Computed values

CdZn5S5Se in P3m1 / GGA-PBEsol / elastic constant C13 44.75 GPa / elastic constant C33 140.2 GPa / elastic constant C44 23.47 GPa / Poisson's ratio (Hill average) 0.324 / longitudinal speed of sound in a polycrystal 4.917 km/s / transverse speed of sound in a polycrystal 2.508 km/s
LaInS2 in R-3m, pressure: 1.5 GPa / MS2 / hole mass (harmonic mean over directions) 0.377 m_e
PtNiAl2 in I-4m2 / HSE / volume 13 Å³ per atom
Ga3Al2N4Sb in Cm / GGA-PBEsol / volume 13 Å³ per atom
CrRuIrGa in R3m / PET-OMat-S (machine-learned potential) / elastic constant C44 98.68 GPa / Poisson's ratio (Hill average) 0.296 / longitudinal speed of sound in a polycrystal 5.520 km/s / transverse speed of sound in a polycrystal 2.973 km/s / elastic Debye temperature 411.9 K
Hf2Pt3Cu3 in Pmmm / MACE-MPA-0 (machine-learned potential) / lowest optical phonon at the zone centre (negative if imaginary) 70.06 cm⁻¹
Ti2Al2WRu3 in P4mm / GGA-PBEsol / volume 14 Å³ per atom
Hf6Co4Cu5Au in Amm2, uniaxial strain ε = -2.4% along [001] / r2SCAN+rVV10 / density of states within about 0.4 eV of the Fermi level 0.701 states/eV per atom / energy relative to the unstrained cell 4.273 meV/atom / uniaxial stress, positive in tension -3.403 GPa
hexagonal MoP, +2% (11-20) biaxial strain / PBEsol+DMFT / computed band gap 0.0 eV; vs experimental value: unstrained MoP (P-6m2): band gap = 0 eV (a metal, no gap)
Ba3ZrTi2O9 in Amm2, at 12 GPa / GLLB-SC / computed smallest direct gap 4.379 eV
Sc3Au2Zn2In2 in Cm / r²SCAN / mean distance from the In site to its first shell of neighbours 3.006 Å
BaSmFe2O5 in P4/mmm / GGA-PBEsol / volume 12 Å³ per atom